Simulation summary

At the HSE06+D3 level, C6H14N4O6 (P21/c) (+3% biaxial strain in the (100) plane) shows a theoretical smallest direct gap of 4.785 eV, a hole mass (harmonic mean over directions) of 6.111 m_e, an energy relative to the unstrained cell of 0.861 meV/atom and a mean in-plane stress, positive in tension of 0.573 GPa.
At the rVV10 level, HfNbSeTe$_3$ (Pm) shows a volume of 28.1 Å³/atom.
According to DFT (PBEsol), Mg$_6$MnO$_8$ (Fm-3m) (under uniaxial strain of -1% in the [001] direction) (remark: doubtful: the differences between the cells may be largely numerical noise or rounding) has an orbital moment of the most magnetic element of -0.016 μB.
At the DFT (PBEsol) level, In$_2$CuTiS$_4$ (Amm2) (lattice parameters set to In$_2$CuMnS$_4$ values) shows a density of states within about 0.2 eV of the Fermi level of 0.510 states/eV per atom, a spin polarisation near the Fermi level of 29.07 % and a largest spin moment on one atom of 0.404 μB.
At the revTPSS level, Mg$_2$Zn$_3$O$_5$ (Imm2) (remark: doubtful) shows a hole mass (harmonic mean over directions) of 0.758 m_e.
At the DFT-LDA level, zinc indium selenide (P-42m) shows a bulk modulus of 47 GPa.
At the DFT (r2SCAN) level, Li2BaCrO4 (I-42m) (spins parallel) shows a net magnetic moment of 0.25 μB/atom.
According to rev-vdW-DF2, lead sulphide (Cmcm) has a volume of 26.0 Å³/atom. In experiments on PbS (Fm-3m), the volume is 25.91 Å³/atom (150 K, diffraction).
According to hybrid DFT (HSE06), MnFe$_8$Pt$_3$Pd$_4$ (P4mm) has a formation energy of -0.36 eV/atom.
According to DFT (r2SCAN), rock-salt CdS (Fm-3m) (-4.5% biaxial strain in the (110) plane) has a theoretical band gap of 0.29 eV. As measured, unstrained CdS (P63mc) has a band gap of 2.4 eV (295 K).
At the rev-vdW-DF2 level, Sn$_2$SeTe (Pmn2$_1$) (lattice parameters set to Ge$_2$SeTe values) shows a density of states within about 0.2 eV of the Fermi level of 0.089 states/eV per atom.
According to PET-OMat-S (machine-learned potential), Pd$_3$Au$_2$Al (Cmmm) ((001) in-plane biaxial strain of -3%) has an energy relative to the unstrained cell of 7.097 meV/atom and a mean in-plane stress, positive in tension of -2.656 GPa.